PBE gives La2CoNiS6 (R-3) a net magnetic moment μ of 0.10 Bohr magnetons per atom.
AM05 predicts that GeAsO3 (Fm-3m) has a computed E<sub>g</sub>^dir of 0.809 eV.
r2SCAN+rVV10 gives CdSnGe2O7 (C2) a formation energy per atom of -1.82 eV per atom.
PBEsol gives zeta phase FeZn<sub>13</sub> (+1.5% [100]/[010] shear strain) a ⟨d<sub>NN</sub>⟩ of 2.526 Å, a minimum first-shell distance around Fe of 2.506 Å and a longest Fe bond length in the first coordination shell of 2.564 Å.
r2SCAN+rVV10 gives a nanosheet of Ge<sub>2</sub>SeTe (biaxial in-plane strain ε = +0.5%) an electron affinity of 3.61 eV.
PBE gives a sheet of GeBi2Se2Te2 (remark: doubtful) an electron affinity of 5.34 eV.
Experiment gives KI (Pm-3m) a bulk modulus of 24.2 GPa (8-coordinate, high-pressure phase). PET-OMAD-S (machine-learned potential) predicts that KI (Pm-3m) has a bulk modulus K of 14 GPa.
PBE+D3(BJ) gives monoclinic HfPtS<sub>2</sub>Se<sub>2</sub> (C2/m, No. 12) a mean bond length between the Hf site and its 6 nearest neighbours of 2.581 Å.
PBEsol predicts that orthorhombic Ca<sub>3</sub>ZnF<sub>8</sub> (Cmmm, No. 65) (-3.6% equibiaxial strain in (100)) has a volume of 13.8 Å^3/atom.
HSE06 predicts that a nanosheet of PbO has a computed band gap of 3.36 eV.
RPBE+D3 predicts that a nanosheet of BiSbSeTe<sub>2</sub> (in-plane uniaxial ε = +3.2%, ⊥ shortest lattice translation) has a computed E<sub>g</sub>^dir of 0.930 eV.
PBE+U gives monoclinic Ti<sub>2</sub>VNb<sub>6</sub>O<sub>21</sub> (Cm, No. 8) a net magnetic moment μ of 0.03 Bohr magnetons per atom.
PBE gives Ag2PdO2 (Immm) (at 8 GPa) (remark: doubtful: the gap is so narrow that the bands may be crossed or inverted) a computed E<sub>g</sub>^dir of 0.835 eV.
Measurements on unstrained CdO (Fm-3m) find a volume of 12.94 Å³/atom (diffraction). PBEsol gives zinc-blende CdO (-0.75% equibiaxial strain in (001)) a volume of 16.3 Å^3/atom.
HSE06 gives monoclinic Pb<sub>3</sub>ZrTi<sub>2</sub>O<sub>9</sub> (Pm, No. 6) a computed E<sub>g</sub>^dir of 3.526 eV.
In the lab, Na0.5Bi0.5TiO3 (alloy, rhombohedral perovskite, R3c) shows a density of 6.01 g/cm³ (ceramic, X-ray density, powder XRD Rietveld). PBE gives monoclinic NaBiTi<sub>2</sub>O<sub>6</sub> (C2/m, No. 12) a crystallographic density D<sub>x</sub> of 4.463 g/cc, a ⟨d<sub>NN</sub>⟩ of 1.953 Å, a lattice parameter a of 10.91 Å, a lattice constant b of 5.461 Å, a c of 5.698 Å and an angle β between the conventional lattice vectors a and c of 111.8 °.
WC gives Sr3MgNb2O9 (P-3m1) (+1% uniaxial strain along [11-20]) a directionally averaged hole effective mass (harmonic mean) of 1.241 mₑ.
PBE predicts that cubic Cr<sub>8</sub>Fe<sub>3</sub>Ge<sub>3</sub>Si<sub>2</sub> (Pm-3m, No. 221) has a volume of 12.4 Å^3/atom.
MACE-MPA-0 (machine-learned potential) gives Sc3NiSi3 (C2/m) a volume of 16.7 Å^3/atom.
revTPSS gives rhombohedral In<sub>3</sub>GaNAs<sub>3</sub> (R3m, No. 160) a computed band gap of 0.00 eV.
SevenNet-l3i5 (machine-learned potential) predicts that trigonal ZrMoN<sub>2</sub> (P-3m1, No. 164) (+2% equibiaxial strain in (11-20)) has a ΔE vs. the undeformed cell of 11.10 meV/atom and a mean in-plane stress σ<sub>∥</sub> (positive = tensile) of 8.024 GPa.
PBEsol gives PdCrO2 (R-3m) (remark: not the ground state; doubtful) a density of states within about 0.2 eV of the Fermi energy of 0.359 states/eV per atom and a spin polarization near E<sub>F</sub> of 18.68 %.
rev-vdW-DF2 gives 1T-TiSe<sub>2</sub> (+0.8% equibiaxial strain in (0001)) a lattice strain perpendicular to the (0001) planes of -0.447 %.
PBE gives tetragonal Pb<sub>2</sub>HfSnO<sub>6</sub> (P4/mmm, No. 123) (remark: doubtful) a directionally averaged hole effective mass (harmonic mean) of 0.510 mₑ.